crystal; space group; case; theory; average volume per atom [Å^3/atom]; measured
anatase (titania); -; -1.5% biaxial strain in the (100) plane; PET-OMAD-S (machine-learned potential); 11.1; unstrained TiO2 (I41/amd): volume = 11.17 Å³/atom (diffraction)
Li3PbGaTe4; P-43m, #215; -; BLYP; 34.6; -
AuCuSn2; P-6m2, #187; +0.8% biaxial strain in the (0001) plane; MACE-MPA-0 (machine-learned potential); 21.8; -
In2AsSb; P3m1; +3% biaxial strain in the (0001) plane; SevenNet-l3i5 (machine-learned potential); 34.1; -